Simulation summary

## LiFe6SnGe3 (space group R3m, no. 160), biaxially strained by -0.8% in the (0001) plane
DFT (PBE) results
net spin moment: 1.06 Bohr magnetons per atom

## Sn2Pb2P2IBr, atomically thin sheet
DFT-LDA results
computed smallest valence-to-conduction band gap at the same k-point: 0.732 eV

## PdPt2Si3 (space group P4mm)
SevenNet-l3i5 (machine-learned potential) results
softest optical mode frequency at q = 0 (negative if unstable): 35.75 cm^-1

## 4H-ZnS (space group P63mc), -0.75% biaxial strain in the (0001) plane
DFT (PBEsol) results
remark: without LO-TO splitting
maximum zone-center phonon frequency (no LO-TO splitting): 341 cm^-1
experiment: unstrained ZnS (F-43m): highest zone-centre phonon 276.9 cm⁻¹ (inelastic neutron scattering at room temperature)

## 2H-WTe2
rev-vdW-DF2 results
elastic tensor component C33: 43.96 GPa
elastic tensor component C44: 16.48 GPa
Poisson's ratio (Voigt–Reuss–Hill average): 0.203

## 2H-AgAlO2, biaxially strained by +1% in the (0001) plane
PBEsol+D3(BJ) results
conduction-band effective mass: 0.50 mₑ

## A15 Nb3Sn (space group Pm-3n, no. 223)
DFT (PBEsol) results
remark: doubtful: the average over energy may be far from the value at the Fermi level itself, and can even change the other way
average DOS within approximately ±0.2 eV of the Fermi level: 1.481 states/eV per atom

## Pd3Ni3GeSi2 (space group P-6, no. 174), biaxially strained by -2% in the (0001) plane
DFT (PBE) results
average DOS within approximately ±0.2 eV of the Fermi level: 0.264 states/eV per atom

## KLaTi2O6 (space group Amm2, no. 38), -1% axial strain in the [100] direction
DFT (PBEsol) results
maximum first-shell K–neighbour separation r_max: 2.877 Å
average transverse strain: 0.331 %

## Zn4InScO7 (space group P6_3/mmc, no. 194)
SevenNet-0 (machine-learned potential) results
softest optical mode frequency at q = 0 (negative if unstable): 25.82 cm^-1

## ZnSiN2 (space group P3m1, no. 156), -1% axial strain in the [0001] direction
HSE06@PBE results
computed bandgap energy: 2.26 eV

## ScSbSeTe2, atomically thin sheet
DFT (PBEsol) results
mean distance to the closest neighbouring atom: 2.829 Å
z_max − z_min of the atomic positions: 6.950 Å
a-axis lattice constant: 4.035 Å
length of lattice vector b: 7.094 Å
mean distance between the scandium site and the 6 closest atoms: 2.848 Å

## RbScH4 (space group I-4m2)
MACE-MPA-0+D3(BJ) (machine-learned potential) results
ΔEf: -0.26 eV per atom

## HfZr3O8 (space group C2/m), at 8 GPa
DFT-LDA results
remark: doubtful
directional harmonic mean hole mass ⟨1/mh*⟩⁻¹: 0.698 mₑ

## cubic Ag3PO4
DFT (r2SCAN) results
volume: 13.6 Å3/atom
experiment: volume 13.68 Å³/atom (diffraction)

## Cu4O2SeS (space group P2, no. 3), biaxially strained by -1.5% in the (001) plane
DFT (PBEsol) results
remark: doubtful
maximum first-shell S–neighbour separation r_max: 2.272 Å
out-of-plane strain normal to (001): 1.229 %

## InGa2P3 (space group P3m1, no. 156), -3% axial strain in the [0001] direction
DFT (PBEsol) results
a-axis lattice constant: 3.976 Å
cell length c: 9.424 Å
volumetric mass density: 4.469 g cm⁻³
mean distance to the closest neighbouring atom: 2.358 Å
shortest center-to-vertex distance in the In coordination polyhedron: 2.469 Å
maximum first-shell In–neighbour separation r_max: 2.502 Å

## quartz (SiO2) (space group P3_221, no. 154)
DFT (PBE) results
ΔEf: -2.69 eV per atom
experiment: formation enthalpy -3.1471 eV/atom (alpha, 298 K)

## AgMnVO4 (space group Pnma)
DFT (r2SCAN) results
maximum atom-resolved spin moment: 4.500 μB

## Sr6Mn2Rh3O15 (space group R32, no. 155)
PBE+U results
a-axis lattice constant: 9.653 Å
cell length c: 13.27 Å

## Hf2WVO8 (space group C2/m, no. 12), biaxially strained by -3% in the (001) plane
DFT (PBEsol) results
computed bandgap energy: 0.00 eV

## WMo3O12 (space group Pm), +1.2% biaxial strain in the (001) plane
rVV10 results
a-axis lattice constant: 3.953 Å
length of lattice vector b: 3.776 Å
cell length c: 13.91 Å
volumetric mass density: 5.309 g cm⁻³
mean distance to the closest neighbouring atom: 1.787 Å
shortest center-to-vertex distance in the W coordination polyhedron: 1.711 Å

## Hg4Zn4S3Te5 (space group P3m1, no. 156), +2.4% axial strain in the [1-100] direction
DFT (PBEsol) results
E_strain: 1.846 meV/atom
tension-positive uniaxial stress: 0.946 GPa

## MgMnNi2Cu2 (space group Cmc2_1, no. 36)
DFT (PBE) results
net spin moment: 0.75 Bohr magnetons per atom